First-principles data

Q: What does PET-OMat-S (machine-learned potential) give for Fe3Ga in Immm?
A: The volume is 12.2 Å³ per atom.
When Fe3Ga (Pm-3m) is measured, the volume is 12.45 Å³/atom (diffraction).

Q: What does r²SCAN+SOC give for CaMgAuAl in Cmc2₁, No. 36?
A: The volume is 21.7 Å³ per atom.

Q: What does HSE06 give for Mn₂GaB₆ in R3̄m, No. 166?
A: The volume is 9.1 Å³ per atom.

Q: What does PBEsol give for CsRbBr₂F₂ in I4mm, No. 107?
A: The volume is 28.2 Å³ per atom.

Q: What does MACE-MPA-0 (machine-learned potential) give for Sr₂Fe₂OSe₂F₂ in I4/mmm, No. 139 (pressurized to 8 GPa)?
A: The volume is 16.7 Å³ per atom.

Q: What does HISS give for ordered AlAs₀.₄Sb₀.₆ in R3m, No. 160?
A: The volume is 26.4 Å³ per atom.

Task: estimate the rev-vdW-DF2 result for WTiSe₃Te in P3m1, No. 156.
Answer: volume 22.8 Å³ per atom

Q: What does r2SCAN give for SrCaNCl in R3m?
A: The volume is 20.9 Å³ per atom.

Task: estimate the HSE12s+SOC result for PtSb2 in Fm-3m.
Answer: volume 23.6 Å³ per atom
In experiments on PtSb2 (Pa-3), the volume is 22.28 Å³/atom (diffraction).

Q: What does BLYP+D3 give for Na₂MgZnAs₂ in P4̄m2, No. 115?
A: The volume is 21.5 Å³ per atom.

Task: estimate the MACE-MPA-0+D3(BJ) (machine-learned potential) result for BeHg₂Se₃ in Cmc2₁, No. 36.
Answer: volume 24.4 Å³ per atom

Q: What does r2SCAN give for LaRhSi in P4/nmm, No. 129?
A: The volume is 22.0 Å³ per atom.

Task: estimate the SevenNet-l3i5 (machine-learned potential) result for AuB in P3̄m1, No. 164.
Answer: volume 13.1 Å³ per atom

Task: estimate the r2SCAN result for MoCdInF6 in P312.
Answer: volume 18.2 Å³ per atom

Task: estimate the HSE12s result for ZrPdIn in P63/mmc.
Answer: volume 18.9 Å³ per atom

Q: What does r²SCAN+rVV10 give for Ag₂PbO₂ (silver plumbite) in C2/c, No. 15 (biaxially strained by -2.4% in the (010) plane)?
A: The volume is 16.9 Å³ per atom.
Experiment gives unstrained Ag2PbO2 (C2/c) a volume of 17.34 Å³/atom (diffraction).

Q: What does HSE06 give for MgNiTh2N4 in Pmm2?
A: The volume is 14.9 Å³ per atom.

Q: What does PBEsol give for Ti₄PtCu in P4/mmm, No. 123?
A: The volume is 15.3 Å³ per atom.

Task: estimate the mBEEF result for Ga₂SbS₄ in I4/m, No. 87 (biaxially strained by +0.8% in the (001) plane).
Answer: volume 26.0 Å³ per atom

Task: estimate the LDA result for 4H-ZnS in P63mc (-0.5% uniaxial strain along [0001]).
Answer: volume 18.4 Å³ per atom
In the lab, unstrained ZnS (4-layer polytype, P63mc) shows a volume of 19.81 Å³/atom (diffraction).

Task: estimate the HSE06+D3(BJ) result for HgNO₂ (mercurous nitrite) in P2₁/c, No. 14 (pressurized to 6 GPa).
Answer: volume 13.1 Å³ per atom

Task: estimate the rSCAN result for ordered CaS₀.₅Se₀.₅ in R3̄m, No. 166.
Answer: volume 24.5 Å³ per atom

Q: What does r2SCAN give for LiCdAlS₃ in Cm, No. 8?
A: The volume is 21.4 Å³ per atom.

Task: estimate the r2SCAN result for RbLiCdS₂ in P3m1, No. 156.
Answer: volume 24.7 Å³ per atom